Calculations on GaB3N2P2 in Amm2 with DFT-PBEsol yield a unit-cell edge length a of 3.065 Å, a unit cell dimension b of 6.117 Å, a c of 8.819 Å, a density of 3.859 g/cc and an average nearest-neighbor distance of 1.769 Å. With DFT-PBEsol, we obtain for orthorhombic NaLiCr2F8 in Immm a unit-cell edge length a of 6.055 Å, a unit cell dimension b of 6.562 Å, a c of 7.147 Å, a density of 3.344 g/cc and an average nearest-neighbor distance of 1.929 Å. Calculations on orthorhombic SrHfO3 in Imma (-1% uniaxial strain along [100]) with DFT-PBEsol yield a unit-cell edge length a of 5.698 Å, a unit cell dimension b of 8.097 Å, a c of 5.797 Å, a density of 7.800 g/cc, an average nearest-neighbor distance of 2.151 Å and a d_min(Sr–first shell) of 2.500 Å. Experiment gives unstrained SrHfO3 (perovskite) a density of 7.74 g/cm³ (from unit-cell volume). With DFT-PBE, we obtain for NaLiTa2O6 in Cmmm a unit-cell edge length a of 7.737 Å, a unit cell dimension b of 7.776 Å, a c of 3.970 Å, a density of 6.782 g/cc and an average nearest-neighbor distance of 2.086 Å. Calculations on orthorhombic BaPbTi2O6 in Amm2 (-0.75% biaxial strain in the (001) plane) with DFT-PBEsol yield a unit-cell edge length a of 7.791 Å, a unit cell dimension b of 5.593 Å, a c of 5.720 Å, a density of 7.146 g/cc, an average nearest-neighbor distance of 2.027 Å and a d_min(Ti–first shell) of 1.855 Å. Calculations on trigonal HgCd2Te3 in P3m1 with DFT-PBEsol yield a unit-cell edge length a of 4.600 Å, a c of 11.25 Å, a density of 6.509 g/cc and an average nearest-neighbor distance of 2.814 Å. With DFT-PBEsol, we obtain for orthorhombic SnSi3C2Ge2 in Pmm2 (+1.2% biaxial strain in the (100) plane) a unit-cell edge length a of 3.747 Å, a unit cell dimension b of 6.531 Å, a c of 5.410 Å, a density of 4.668 g/cc, an average nearest-neighbor distance of 2.086 Å and a d_min(C–first shell) of 1.916 Å. With DFT-PBEsol, we obtain for tetragonal CsInCl4 in P42/nmc a unit-cell edge length a of 7.186 Å, a c of 8.750 Å, a density of 2.863 g/cc, an average nearest-neighbor distance of 2.563 Å, a d_min(In–first shell) of 2.366 Å and a distance from indium to the furthest atom in its first coordination sphere of 2.366 Å. With DFT-PBE, we obtain for hexagonal YPdAl (-1% biaxial strain in the (11-20) plane) a unit-cell edge length a of 7.140 Å, a c of 4.020 Å, a density of 6.173 g/cc, an average nearest-neighbor distance of 2.769 Å, a d_min(Y–first shell) of 2.933 Å and a distance from yttrium to the furthest atom in its first coordination sphere of 3.292 Å. Experimentally, unstrained YPdAl (P-62m) has a = 7.22, c = 3.943 Å (300 K, X-ray powder diffraction). Calculations on Au with DFT-PBEsol yield a unit-cell edge length a of 4.082 Å, a density of 19.24 g/cc, an average nearest-neighbor distance of 2.886 Å, a d_min(Au–first shell) of 2.886 Å and a distance from gold to the furthest atom in its first coordination sphere of 2.886 Å. In experiments on it, a = 4.079 Å (cubic, 300 K) and the density is 19281 kg/m³, or 19.281 g/cm³ (hard drawn). With DFT-PBE, we obtain for Li3PTe4 in I-42m a unit-cell edge length a of 6.547 Å, a c of 11.20 Å, a density of 3.889 g/cc and an average nearest-neighbor distance of 2.606 Å. With DFT (r2SCAN), we obtain for rhombohedral HfNbCSi in R3m a unit-cell edge length a of 3.237 Å, a c of 19.55 Å, a density of 8.745 g/cc and an average nearest-neighbor distance of 2.350 Å. With DFT-PBEsol, we obtain for Na3Cr3GeO8 in P2/m (+1% uniaxial strain along [010]) a unit-cell edge length a of 5.001 Å, a unit cell dimension b of 5.952 Å, a c of 5.690 Å, a density of 4.389 g/cc, an average nearest-neighbor distance of 2.032 Å and a d_min(Cr–first shell) of 1.992 Å. With DFT-PBEsol, we obtain for TiAl3-type VPd3 (-1.2% biaxial strain in the (001) plane) a unit-cell edge length a of 3.768 Å, a c of 7.815 Å, a density of 11.08 g/cc, an average nearest-neighbor distance of 2.665 Å, a d_min(V–first shell) of 2.665 Å and a distance from vanadium to the furthest atom in its first coordination sphere of 2.714 Å. As measured, unstrained VPd3 (I4/mmm) has a = 3.847, c = 7.753 Å (diffraction). Calculations on a 2D sheet of InSb3Te6 with DFT-PBEsol yield a unit-cell edge length a of 4.242 Å, a unit cell dimension b of 7.292 Å, an average nearest-neighbor distance of 2.972 Å and a distance between the outermost atomic planes of 7.295 Å. Calculations on monoclinic Cr3Se4 (+1% uniaxial strain along [010]) with DFT-PBE yield a unit-cell edge length a of 13.29 Å, a unit cell dimension b of 3.710 Å, a c of 6.415 Å, a density of 5.573 g/cc, an average nearest-neighbor distance of 2.549 Å and a d_min(Se–first shell) of 2.510 Å. In experiments on Cr3Se4 (C2/m), b = 3.607 Å (diffraction, on the paper's own axes). In experiments on unstrained Cr3Se4 (monoclinic, NiAs-related, C2/m), the density is 5.818 g/cm³ (X-ray density, X-ray diffraction). Calculations on monoclinic Ir2Co5Ni in C2/m with DFT-PBEsol yield a unit-cell edge length a of 8.702 Å, a unit cell dimension b of 5.125 Å, a c of 4.348 Å, a density of 13.35 g/cc, an average nearest-neighbor distance of 2.519 Å and a conventional-cell β of 108.8 deg. With DFT (r2SCAN), we obtain for monoclinic TiTa5Ru6 in P2/m (-3% biaxial strain in the (010) plane) a unit-cell edge length a of 5.247 Å, a unit cell dimension b of 4.498 Å, a c of 7.713 Å, a density of 14.30 g/cc, an average nearest-neighbor distance of 2.575 Å and a d_min(Ru–first shell) of 2.506 Å. With DFT-PBEsol, we obtain for hexagonal-diamond Ge in P63/mmc a unit-cell edge length a of 4.000 Å, a c of 6.588 Å, a density of 5.285 g/cc and an average nearest-neighbor distance of 2.453 Å. Measurements on Ge (P63/mmc) find a = 3.986, c = 6.577 Å (nanostructure, synchrotron X-ray diffraction). Measurements on Ge (α, Fd-3m) find a density of 5.32 g/cm³. Calculations on tetragonal Ag2CrGeO5 in P4/nmm with PBE+U yield a unit-cell edge length a of 6.783 Å and a c of 5.310 Å. Calculations on rhombohedral ordered Hf0.25Ti0.75N in R-3m with DFT-PBEsol yield a unit-cell edge length a of 3.036 Å, a c of 29.59 Å, a density of 7.976 g/cc and an average nearest-neighbor distance of 2.133 Å. With DFT-PBE, we obtain for rhombohedral In4AlP3As2 in R3m (-2.4% biaxial strain in the (0001) plane) a unit-cell edge length a of 4.112 Å, a c of 52.28 Å, a density of 4.743 g/cc, an average nearest-neighbor distance of 2.514 Å, a d_min(P–first shell) of 2.373 Å and a distance from phosphorus to the furthest atom in its first coordination sphere of 2.569 Å. Calculations on trigonal CrMoN2 in P3m1 with DFT-PBE (remark: doubtful) yield a unit-cell edge length a of 2.791 Å, a c of 10.86 Å, a density of 7.981 g/cc, an average nearest-neighbor distance of 2.086 Å, a d_min(N–first shell) of 2.041 Å and a distance from nitrogen to the furthest atom in its first coordination sphere of 2.213 Å. Calculations on orthorhombic Cu3Sn in Pmmn (+1.6% biaxial strain in the (001) plane) with DFT-PBE yield a unit-cell edge length a of 4.415 Å, a unit cell dimension b of 5.586 Å, a c of 4.787 Å, a density of 8.702 g/cc, an average nearest-neighbor distance of 2.653 Å and a d_min(Cu–first shell) of 2.619 Å. Measurements on Cu3Sn (Pmmn) find a = 4.32, b = 5.49, c = 4.74 Å (diffraction, on the paper's own axes). Measurements on unstrained Cu3Sn (orthorhombic Cu3Ti type, Pmmn) find a density of 8.9 g/cm³. With DFT (r2SCAN), we obtain for monoclinic ScAlO3 in C2/c (at 4 GPa) a unit-cell edge length a of 8.733 Å, a unit cell dimension b of 5.113 Å, a c of 5.055 Å, a density of 4.308 g/cc, an average nearest-neighbor distance of 1.897 Å and a d_min(Al–first shell) of 1.859 Å. In the lab, ScAlO3 (perovskite, Pnma) at ambient pressure shows a density of 4.28 g/cm³. With DFT-PBEsol, we obtain for tetragonal ordered Hf0.5Zr0.5N in P4/mmm (+2.4% biaxial strain in the (001) plane) a unit-cell edge length a of 3.278 Å, a c of 4.478 Å, a density of 10.28 g/cc, an average nearest-neighbor distance of 2.239 Å, a d_min(N–first shell) of 2.239 Å and a distance from nitrogen to the furthest atom in its first coordination sphere of 2.318 Å. Calculations on monoclinic TiPtSe4 in P2/m with PBE+D3(BJ) yield a unit-cell edge length a of 5.642 Å, a unit cell dimension b of 3.644 Å, a c of 6.049 Å, a density of 7.466 g/cc, an average nearest-neighbor distance of 2.539 Å and a conventional-cell β of 91.62 deg. Calculations on PbAl2TiO6 in P4/mmm (at 10 GPa) with DFT-PBE yield a unit-cell edge length a of 3.652 Å, a c of 7.332 Å, a density of 6.876 g/cc, an average nearest-neighbor distance of 1.958 Å, a d_min(Pb–first shell) of 2.583 Å and a distance from lead to the furthest atom in its first coordination sphere of 2.788 Å. Calculations on rhombohedral Mn3VO4F3 in R3 with PBE+U yield a unit-cell edge length a of 14.71 Å and a c of 3.714 Å. Calculations on tetragonal Sr2TiNbO6 in P4/mmm with DFT (r2SCAN) yield a unit-cell edge length a of 3.982 Å, a c of 7.954 Å, a density of 5.425 g/cc and an average nearest-neighbor distance of 2.135 Å. With DFT-PBEsol, we obtain for LiMnAs in P4/nmm (+0.5% biaxial strain in the (001) plane) a unit-cell edge length a of 4.092 Å, a c of 6.048 Å, a density of 4.486 g/cc, an average nearest-neighbor distance of 2.522 Å, a d_min(Mn–first shell) of 2.475 Å and a distance from manganese to the furthest atom in its first coordination sphere of 2.475 Å. Measurements on unstrained LiMnAs (LiMnP type, P4/nmm) find a density of 4.02 g/cm³ (measured density). Measurements on unstrained LiMnAs (tetragonal, P4/nmm) find a = 4.255, c = 6.164 Å (293 K, powder XRD). Calculations on monoclinic MnFe2Ni3 in C2/m with DFT-PBEsol yield a unit-cell edge length a of 10.50 Å, a unit cell dimension b of 3.498 Å, a c of 7.882 Å, a density of 8.774 g/cc, an average nearest-neighbor distance of 2.451 Å and a conventional-cell β of 116.3 deg.